DFT results

KNa3In2Al2 [P-4m2], -0.5% uniaxial strain along [110] / GGA-PBEsol / mean transverse normal strain 0.138 %
trigonal TiTaS3Te [P3m1] / GGA-PBE / density of states within about 0.2 eV of the Fermi energy 0.728 states/eV per atom
hexagonal AgAl [P-6m2] / GGA-PBEsol / formation energy -0.08 eV per atom
La2Rh2Li [P4/mbm] / PET-OMAD-S (machine-learned potential) / elastic tensor component C44 19.13 GPa / Poisson's ratio νH in the Hill approximation 0.377 / polycrystalline longitudinal sound velocity 3.559 km/s / transverse sound velocity vt of the polycrystalline aggregate 1.583 km/s / elastic Debye temperature θD 189.1 K
hexagonal IrAl3 [P-6m2] / WC / density of states within about 0.2 eV of the Fermi energy 0.400 states/eV per atom
In3BN4 [P3m1] / GFN1-xTB (tight binding) / min. optical phonon freq. at Γ (imag. as negative) -323.7 1/cm
HfSnO4 [I41/a] / PW91 / formation energy -2.49 eV per atom
KSn2BiF2 [P-6m2], at 2 GPa / GGA-PBEsol / density of states within about 0.2 eV of the Fermi energy 0.363 states/eV per atom
monoclinic Hf4ZrW3C8 [Cm], +2.4% biaxial strain in the (001) plane / GGA-PBEsol (remark: doubtful) / E_strain 23.74 meV/atom
hexagonal In2GaAlO6 [P-6m2] / WC / theoretical minimum vertical band gap 1.849 eV
tetragonal scandium oxysulfide [I4/mmm] / GGA-PBEsol / cell volume per atom 13.8 A^3/atom; vs observed: Sc2O2S (P63/mmc): volume = 13.43 Å³/atom (diffraction)
tetragonal ScZrRu3Ni3 [P-4m2], at 2.5 GPa / GGA-PBEsol / cell volume per atom 13.5 A^3/atom
tetragonal barium titanate [P4mm], -1.2% biaxial strain in the (001) plane / PET-MAD-S 1.6 (machine-learned potential) / E_strain 3.225 meV/atom / mean in-plane normal stress in the tension-positive convention -3.291 GPa
tetragonal NaBiRu2O6 [P4mm] / GGA-PBEsol / density of states within about 0.2 eV of the Fermi energy 0.569 states/eV per atom / spin polarization near the Fermi level -5.49 %
rhombohedral Cd5S3Se2 [R3m] / r2SCAN+rVV10 / theoretical band-gap energy 1.07 eV
indium arsenide, +1.5% uniaxial strain along [111], other dimensions held / GGA-PBE / E_strain 1.867 meV/atom / uniaxial tensile stress (negative in compression) 1.337 GPa
rhombohedral Tl2MnC2O6 [R-3] / PBE+U / unit cell dimension a 5.111 Å / length of lattice vector c 25.30 Å
Mg2TiSnO6 [R3], -2.4% biaxial strain in the (10-10) plane / GGA-PBEsol / length of lattice vector c 13.63 Å / ρ 4.938 g/cc / average nearest-neighbor distance 1.952 Å / shortest Sn nearest-neighbour distance 1.994 Å / largest Sn–ligand distance in the first coordination shell 2.176 Å / perpendicular strain ε⊥ along the (10-10) normal 1.935 %
orthorhombic Cu3TaAs2I2 [Cmm2], +0.75% biaxial strain in the (010) plane / PET-MAD-S 1.6 (machine-learned potential) / cell volume per atom 25.6 A^3/atom
tetragonal CsRbClI [P4mm] / MACE-MPA-0 (machine-learned potential) / elastic tensor component C44 2.49 GPa / Poisson's ratio νH in the Hill approximation 0.270 / polycrystalline longitudinal sound velocity 1.994 km/s / transverse sound velocity vt of the polycrystalline aggregate 1.120 km/s / elastic Debye temperature θD 101.1 K
PtAl2 [I4/mmm], on the lattice of CoAl2 / EAM (force field) / elastic tensor component C11 94.92 GPa / elastic tensor component C12 140.5 GPa / elastic tensor component C13 120.5 GPa / elastic tensor component C33 221.5 GPa / elastic tensor component C44 40.42 GPa
Ag3Cu3Al2 [R-3m] / GGA-PBEsol / unit cell dimension a 4.302 Å / length of lattice vector c 21.19 Å / ρ 8.336 g/cc / average nearest-neighbor distance 2.574 Å
Ge4Si3 [R3m] / GGA-PBEsol / cell volume per atom 21.5 A^3/atom
trigonal Cr2WMoN4 [P3m1], P3m1 order with 4% unlike pairs / GGA-PBE / formation energy -0.37 eV per atom
CuGe2Sn3O6 [P4mm] / rev-vdW-DF2 / ρ 5.669 g/cc / average nearest-neighbor distance 2.118 Å / unit cell dimension a 3.769 Å / length of lattice vector c 13.63 Å / Cu-site bond length averaged over the 4 nearest neighbours 1.927 Å
orthorhombic LaPb2NbO6 [Amm2] / vdW-DF / electron effective mass m* 0.57 m_0
W2MnO6 [P1] / r²SCAN / net magnetization 0.70 μ_B/atom
hexagonal Pd3Pt3GeSi2 [P-6] / r2SCAN+rVV10 / density of states within about 0.2 eV of the Fermi energy 0.175 states/eV per atom
cubic K2RbBiBr6 [Fm-3m] / PBEsol0 / theoretical minimum vertical band gap 4.895 eV
tetragonal YAlN2 [P-4m2] / GGA-PBEsol (remark: without LO-TO splitting) / highest Γ-point phonon frequency 608 1/cm
cubic Co5C8 [F-43m] / LDA (remark: doubtful) / density of states within about 0.4 eV of the Fermi energy 0.598 states/eV per atom
tetragonal HfZrN2 [P4/mmm], -1% uniaxial strain along [100] / r²SCAN / length of lattice vector c 4.557 Å / ρ 10.54 g/cc / average nearest-neighbor distance 2.268 Å / shortest Hf nearest-neighbour distance 2.268 Å / largest Hf–ligand distance in the first coordination shell 2.279 Å / mean transverse normal strain 0.285 %